First-principles data

compound, space group, experimental value, method, remark, result
Gd2AlGe2, P4/mbm, Gd2AlGe2 (C2/c): volume = 21.62 Å³/atom (diffraction), r²SCAN, -, volume 21.6 Å³/atom
AcSCl, Pca21, -, HSE, -, calculated band gap 4.29 eV
Dy2WOsB4, Pmn21, -, GGA-PBE, -, bulk modulus 200 GPa
CrSb3O6, "C2, monoclinic", -, r2SCAN+U, the magnetic order is undecided, largest atomic moment 2.46 μB; magnetisation 0.00 T; lead of parallel spins over the best other order -1 meV per magnetic atom
Mn2Hf2Ta3O13, "C2/m, monoclinic", -, GGA-PBE, -, volume 13.6 Å³/atom
RbYMg2S4, "R-3m, rhombohedral", -, r2SCAN+rVV10, -, formation energy -1.88 eV/atom
zinc indium sulfide (ZnIn2S4), "Imma, orthorhombic", ZnIn2S4 (phase not stated): band gap = 2.4 eV, GGA-PBE, -, calculated band gap 0.46 eV
spinel cobalt orthotitanate, "Fd-3m, cubic", formation enthalpy = -1447 kJ/mol (298 K), HSE, -, formation energy -2.23 eV/atom